Lattice constant a: calculated and measured

Be2Zr (P6/mmm): lab: 3.814 Å (C32) | calculated: DFT (r2SCAN) 3.813 Å
CeSeH (P63/mmc): lab: 4.064 Å | calculated: DFT (PBEsol) 3.956 Å
Fe2O3 (R-3c): lab: 5.036 Å (hematite (alpha, corundum structure)) | calculated: DFT (PBE) 4.774 Å; DFT (r2SCAN) 4.778 Å; DFT (PBEsol) 4.729 Å
MnPd (Pm-3m): lab: 3.16 Å (β, CsCl type, approximate) | calculated: DFT (LDA) 3.002 Å
fcc Pd: lab: 3.89 Å (cubic); 3.89 Å (fcc) | calculated: vdW-DF3-opt2 3.909 Å; rev-vdW-DF2 3.914 Å; DFT (PBEsol) 3.875 Å; revPBE 3.971 Å; DFT (r2SCAN) 3.911 Å; DFT (PBE) 3.942 Å; hybrid DFT (HSE06) 3.911 Å; PBE0 3.914 Å
CsCl-type RuAl: lab: 2.992 Å (diffraction); 2.992 Å (quoted from Fleischer et al.) | calculated: PBE0 2.972 Å; hybrid DFT (HSE06) 2.97 Å; vdW-DF-cx 2.982 Å; DFT (r2SCAN) 2.982 Å; DFT (PBE) 3.003 Å; DFT (LDA) 2.956 Å; AM05 2.974 Å; OFR2 2.977 Å
K3MnO4 (I-42m): lab: 5.9 Å (β, powder, X-ray diffraction) | calculated: hybrid DFT (HSE06) 6.528 Å
Ba2FeWO6 (I4/mmm): lab: 5.745 Å (diffraction) | calculated: PBE+U 5.9 Å